DFT results

Crystal  Symmetry  Case  Theory  Remark  Highest optical phonon frequency at Γ [cm⁻¹]  expt.
AlCuPtNb  No. 216  -  DFT (PBEsol)  without LO-TO splitting  258  -
Hf2SnSiO8  No. 10  -  DFT (PBEsol)  without LO-TO splitting  860  -
In2Al5As7  I-4m2  -  PET-OMat-S+D3(BJ) (machine-learned potential)  without LO-TO splitting  382  -
Al2InN3  No. 44  -  DFT (PBEsol)  without LO-TO splitting  714  -
Au2SnSb  R-3m  -1.5% biaxial strain in the (11-20) plane  hybrid DFT (HSE06)  without LO-TO splitting  132  -
MgAg2GeSe4  I-42m  -  MACE-MPA-0 (machine-learned potential)  without LO-TO splitting  253  -
Mo5Ti3  No. 38  -  DFT (PBEsol)  without LO-TO splitting  281  -
Zn2Sn2MgO5  No. 160  -  SevenNet-l3i5 (machine-learned potential)  without LO-TO splitting  534  -
Ga2InN2As  No. 44  ε_biax = -1.5% in the (001) plane  DFT (PBEsol)  without LO-TO splitting  544  -
Al3GaAs3P  No. 160  -  DFT (r2SCAN)  without LO-TO splitting  404  -
Zn2Mg4S4TeSe  No. 8  sheared by +4.5% between the [001] and [010] axes  DFT (PBEsol)  without LO-TO splitting  350  -
Ir2Ag5  C2/m  -  PET-OMat-S (machine-learned potential)  without LO-TO splitting  191  -
Zn3MgS2Se2  No. 160  +1% strain along [0001], no Poisson relaxation  DFT (PBEsol)  without LO-TO splitting  368  -
AuBa2As  No. 166  -  DFT (PBEsol)  without LO-TO splitting  121  -
La2AgGa3  P3m1  at 1.5 GPa  MACE-MPA-0 (machine-learned potential)  without LO-TO splitting  177  -
GaAl2P2Sb  I-4m2  -  PET-OMat-S (machine-learned potential)  without LO-TO splitting  393  -
SnCd4Te5  No. 166  at the lattice parameters of Pb4SnTe5  DFT (r2SCAN)  without LO-TO splitting  110  -
SnHfO4  No. 113  -  DFT (r2SCAN)  without LO-TO splitting  782  -
ZnVN2  R-3m  -  DFT (PBEsol)  without LO-TO splitting  661  -
In4As2PSb  No. 82  -  GFN1-xTB (tight binding)  without LO-TO splitting  317  -
BiCaS3  No. 12  -  hybrid DFT (HSE06)  without LO-TO splitting  453  -
Pb2ScNaO6  No. 146  under biaxial strain of +1% in the (10-10) plane, other dimensions fixed  DFT (PBEsol)  without LO-TO splitting  550  -
L21 GaMnCo2  -  ε_biax = -1% in the (111) plane  DFT (PBEsol)  without LO-TO splitting  282  GaMnCo2 (Fm-3m): highest zone-centre phonon 260 cm⁻¹ (film, room-temperature infrared reflectance and transmittance)
Ti3Co2Cu  P4/mmm  +3% biaxial strain in the (001) plane, other dimensions held  EAM (force field)  without LO-TO splitting  240  -
InMgBr2Cl  No. 123  +1% uniaxial strain parallel to [110]  DFT (PBEsol)  without LO-TO splitting  344  -
AlGa5As4Sb2  No. 25  at the lattice parameters of Ga5AlP4Sb2  MACE-MPA-0 (machine-learned potential)  without LO-TO splitting  369  -
3R-WS2  No. 160  sheared by +4.5% between the [1-100] and [11-20] axes  PET-OMAD-S+D3(BJ) (machine-learned potential)  without LO-TO splitting  435  WS2 (P63/mmc): highest zone-centre phonon 438 cm⁻¹ (at 300 K, by infrared reflectance, on a pressed pellet)
AuLaSb2  No. 129  -  DFT (r2SCAN)  without LO-TO splitting  151  -
3R-ScCuO2  -  -  PET-OMat-S (machine-learned potential)  without LO-TO splitting  576  -
ZrTa2Si2C5  No. 156  -  DFT (r2SCAN)  without LO-TO splitting  766  -
PtHfS3Te  No. 156  -  r2SCAN+D3(BJ)  without LO-TO splitting  320  -
CaLaCoCu  Amm2  on the lattice of CaLaIrCu  DFT (PBEsol)  without LO-TO splitting  179  -